Computed values

r²SCAN predicts that KC₂O₂N₅ (space group P-1, #2) has a static dielectric constant of 4.7.
r2SCAN, for the best-conducting or the mean polarisation predicts that AuSnTe (space group Pca2₁, #29) (remark: above a zero of ε1 at 0.98 eV that is too damped to count) has an energy of the lowest plasmon for the best-conducting or the mean polarisation of 14.72 eV.
r2SCAN+DMFT at 600 K with no U on the anions gives Ti₃WN₄ (space group Pm-3m, #221) a weight of the conductivity under 0.5 eV by DMFT, as a share of the bands' of 90 %, a daylight transmittance of a metal's 10 nm film by DMFT of 52 %, a solar absorptance of a flat surface by DMFT of 18.3 %, an absorption coefficient at 5000 nm by DMFT of 79.0 per μm, a reflectance at 5000 nm by DMFT of 97 % and a paramagnet's gap in DMFT's optics of 0.0 eV.
When BiSbO4 (C2/c) is measured, the highest zone-centre phonon is 783 cm⁻¹ (powder, Raman). r2SCAN, harmonic predicts that kyawthuite (bismuth antimonate) (space group C2/c, #15) has a lowest optical phonon at Γ (negative if imaginary) by r2SCAN of 59 cm⁻¹, a highest phonon at Γ without the LO shift by r2SCAN of 774 cm⁻¹, a lowest phonon among the waves that double the cell (negative if imaginary) by r2SCAN of 33 cm⁻¹, a most imaginary phonon (negative, or 0 if there is none) by r2SCAN of 0 cm⁻¹, a top of the phonon spectrum by r2SCAN of 782 cm⁻¹ and a mean phonon frequency by r2SCAN of 351 cm⁻¹.
Boltzmann equation in PET-MAD, on a structure that the potential relaxed and DFT didn't predicts that barium selenide (space group Fm-3m, #225) (temperature: 300) has a mean lattice thermal conductivity at 300 K by the Boltzmann equation in a learned potential of 8.88 W/(m K), a lattice thermal conductivity in its best direction at 300 K by the Boltzmann equation in a learned potential of 8.88 W/(m K), a lattice thermal conductivity in its worst direction at 300 K by the Boltzmann equation in a learned potential of 8.88 W/(m K), a ratio of the best direction's lattice thermal conductivity to the worst's at 300 K by the Boltzmann equation in a learned potential of 1.00, a mean lattice thermal conductivity with one isotope of each element at 300 K by the Boltzmann equation in a learned potential of 9.09 W/(m K) and a mean width of the phonons, as a share of their frequency, at 300 K by the Boltzmann equation in a learned potential of 1.27 %.
Experiment gives Zn2SiO4 (R-3) a volume of 12.46 Å³/atom (diffraction). HSE06 gives zinc silicate-III a volume of 12.6 Å³/atom.
ensemble Monte Carlo (on r2SCAN's valleys corrected by HSE06) predicts that ordered ZnGeAs₁.₅P₀.₅ (space group C2, #5) has a fall of the electrons' velocity between the field of its maximum and twice that field of 10 %, a maximum drift velocity of electrons of 0.89 10⁷ cm/s, a field at which electrons reach 90% of their maximum velocity of 10 kV/cm, an electron mobility along the field by Monte Carlo of 2000 cm²/(V s), a mean energy of electrons at 100 kV/cm of 0.297 eV and a mean velocity of electrons over their first 50 nm at 100 kV/cm of 1.08 10⁷ cm/s.
HSE06 predicts that elpasolite Cs₂LiTmCl₆ (remark: 4f levels left out) has a calculated least direct gap of 6.63 eV and a calculated band gap with spin-orbit coupling of 6.53 eV.
r2SCANh gives YBiO₄ (space group P2₁/c, #14) an electronic permittivity of 4.85, a lowest optical vibration at Γ of 71 cm⁻¹ and a highest vibration at Γ, with the longitudinal shift of 706 cm⁻¹.
r²SCAN predicts that a (10-17) slab of Li₄YAs₂ (space group R-3m, #166) has a work function of 3.37 eV.
r²SCAN gives a (10-10) slab of Hf₃GaC₂ (space group P6₃/mmc, #194) a work function of 3.64 eV.
r2SCAN, for the best-conducting or the mean polarisation gives Co₆Si₂B (space group P-62m, #189) (remark: above a zero of ε1 at 1.42 eV that is too damped to count) an energy of the lowest plasmon for the best-conducting or the mean polarisation of 17.88 eV.
an independent-particle absorption spectrum (r2SCAN+rVV10, shifted to HSE06's gap) gives Ca₃AlSb₃ (space group Pnma, #62) a calculated height of the onset of absorption above the band gap of 0.74 eV, a birefringence at 589 nm of 0.478 and a refractive index at 589 nm of 4.30.
r2SCAN+U, quasi-harmonic to first order gives Cu(IO3)2 (space group P21) a mean linear thermal expansion at 300 K by r2SCAN+U of 23.6 10⁻⁶/K, a mean Grüneisen parameter at 300 K by r2SCAN+U of 0.95 and a thermal pressure coefficient at 300 K by r2SCAN+U of 2.07 MPa/K.
r2SCAN+DMFT at 600 K with no U on the anions predicts that GaTi₄N₃ (space group P6₃/mmc, #194) (double counting: following, bands: r2scan, kelvin: 600, wavelength: 5000) has a paramagnet's gap in DMFT's optics of 0.0 eV, a reflectance at 5000 nm by DMFT of 78 %, an absorption coefficient at 5000 nm by DMFT of 20.5 per μm, a weight of the conductivity under 0.5 eV by DMFT, as a share of the bands' of 113 %, a solar absorptance of a flat surface by DMFT of 38.4 % and a daylight transmittance of a metal's 10 nm film by DMFT of 31 %.
Experimentally, CrSi2 (P6222) has a formation enthalpy of -23.1 kcal/mol (298 K). HSE06 gives C40 chromium disilicide (space group P6₂22, #180) a formation energy of -0.06 eV/atom.